compound	symmetry	system	theory	result	experiment
orthorhombic Pd4NiIr	Amm2, No. 38	-0.75% (001) biaxial strain	MACE-MPA-0 (machine-learned potential)	E_strained − E_unstrained 1.419 meV per atom; mean in-plane normal stress in the tension-positive convention -2.102 GPa	-
cubic RuCs2F6	Fm-3m, No. 225	-	SevenNet-0 (machine-learned potential)	ΔHf -2.32 eV atom⁻¹	-
rhombohedral Al4InN2Sb3	R3m, No. 160	-	DFT (PBEsol)	average volume per atom 21.8 Å^3/atom	-
trigonal Zn2Cd3MgTe6	P3m1, No. 156	-	PET-OMAD-S+D3(BJ) (machine-learned potential)	GH 14.00 GPa; isotropic Young's modulus in the Voigt–Reuss–Hill (VRH) scheme 38.11 GPa; stiffness matrix element C11 63.87 GPa; stiffness matrix element C12 37.17 GPa; stiffness matrix element C13 32.18 GPa; stiffness matrix element C33 81.48 GPa	-
cubic Ga12Zr	Fm-3m, No. 225	-	r2SCAN+rVV10+SOC	ΔHf 0.27 eV atom⁻¹	-
alpha-molybdenum diboride	-	biaxially strained by +3% in the (11-20) plane, cell otherwise fixed	r2SCAN meta-GGA	DOS within ~0.2 eV of EF 0.523 states/eV per atom; average Fermi velocity 6.188 10⁵ m/s; E_strained − E_unstrained 33.86 meV per atom; mean in-plane normal stress in the tension-positive convention 19.34 GPa	-
β-lithium phosphate	Pmn21, No. 31	uniaxial [100] strain of -3%, laterally clamped	DFT (PBEsol)	minimum optical phonon frequency ω_min at the Γ point (imaginary modes negative) 152.6 cm-1; one-third of the trace of the high-frequency dielectric tensor 2.593; long-wavelength index of refraction (isotropic average) 1.610	unstrained Li3PO4 (lithiophosphate, Pmn21): refractive index = 1.55 (at 589 nm, least principal value)
LiNbO3-type lithium tantalate	-	under uniaxial strain of +2% in the [1-100] direction	DFT (PBEsol)	calculated energy gap 3.62 eV	unstrained LiTaO3 (R3c): band gap = 4.71 eV (UV absorption edge)